compound	symmetry	system	functional	remark	result	measured
KV6Au4	Fddd	-	PBE	-	lattice constant a 7.859 Å; lattice constant b 9.712 Å; lattice constant c 21.62 Å	-
L10 FeNi	-	+1% (001) biaxial strain	PBEsol	-	lattice constant a 2.498 Å; lattice constant c 3.489 Å; density 8.736 g/cm³; mean distance to the nearest neighbour 2.482 Å; shortest distance from Fe to its first shell of neighbours 2.482 Å; longest distance from Fe to its first shell of neighbours 2.498 Å	unstrained FeNi (tetrataenite, P4/mmm): a = 2.533, c = 3.582 Å (X-ray diffraction), density 8.275 g/cm³ (calculated from cell)
ordered PtS0.5Se1.5	Cm, monoclinic	-	rev-vdW-DF2	-	lattice constant a 11.87 Å; lattice constant b 3.734 Å; lattice constant c 6.461 Å; density 9.115 g/cm³; mean distance to the nearest neighbour 2.479 Å; β of the conventional cell 123.0 °	-
TiVO4	Pc, monoclinic	-	PBEsol	-	lattice constant a 5.414 Å; lattice constant b 4.561 Å; lattice constant c 5.399 Å; density 4.480 g/cm³; mean distance to the nearest neighbour 1.855 Å; β of the conventional cell 115.2 °	-
ordered In0.4Al0.6P0.4As0.6	R3m, rhombohedral	-	PBE	-	lattice constant a 4.112 Å; lattice constant c 50.49 Å; density 4.024 g/cm³; mean distance to the nearest neighbour 2.475 Å	-
Eu3RhZn10	Pmmm, orthorhombic	-	PBE+U	-	lattice constant a 4.230 Å; lattice constant b 4.440 Å; lattice constant c 16.06 Å	-
Sr3Ge2As4	P21/c, monoclinic	-1% (001) biaxial strain	PBEsol	-	lattice constant a 7.517 Å; lattice constant b 18.23 Å; lattice constant c 7.490 Å; density 4.918 g/cm³; mean distance to the nearest neighbour 2.660 Å; shortest distance from Sr to its first shell of neighbours 3.087 Å	Sr3Ge2As4 (P21/c): a = 7.625, b = 18.514, c = 7.47 Å (diffraction structure determination, on the paper's own axes)
Ge6Si5C	P3m1, trigonal	-2.4% (11-20) biaxial strain	PBEsol	-	lattice constant a 3.749 Å; lattice constant c 18.46 Å; density 4.265 g/cm³; mean distance to the nearest neighbour 2.258 Å; shortest distance from C to its first shell of neighbours 1.990 Å; longest distance from C to its first shell of neighbours 2.271 Å	-
TaAlN	P4/nmm, tetragonal	-	PBE	-	lattice constant a 2.949 Å; lattice constant c 9.217 Å; density 9.197 g/cm³; mean distance to the nearest neighbour 2.321 Å	-
Bi2O2Se	I4/mmm	at 4.5 GPa	PBE	-	lattice constant a 3.873 Å; lattice constant c 12.10 Å; density 9.681 g/cm³; mean distance to the nearest neighbour 2.505 Å; shortest distance from Se to its first shell of neighbours 3.249 Å; longest distance from Se to its first shell of neighbours 3.873 Å	Bi2O2Se (tetragonal layered, I4/mmm) at ambient pressure: a = 3.88, c = 12.16 Å
CoAg2Cu	P-6m2, hexagonal	+1% (0001) biaxial strain	PBE	-	lattice constant a 2.786 Å; lattice constant c 8.922 Å; density 9.364 g/cm³; mean distance to the nearest neighbour 2.749 Å; shortest distance from Co to its first shell of neighbours 2.751 Å; longest distance from Co to its first shell of neighbours 2.786 Å	-
LiCoF4	P21/c, monoclinic	-1% uniaxial strain parallel to [100]	PBE	not the ground state	lattice constant a 5.474 Å; lattice constant b 4.802 Å; lattice constant c 5.626 Å; density 3.487 g/cm³; mean distance to the nearest neighbour 1.925 Å; shortest distance from F to its first shell of neighbours 1.839 Å	LiCoF4 (P21/c): a = 5.447, c = 5.54 Å (Guinier X-ray powder diffraction, on the paper's own axes)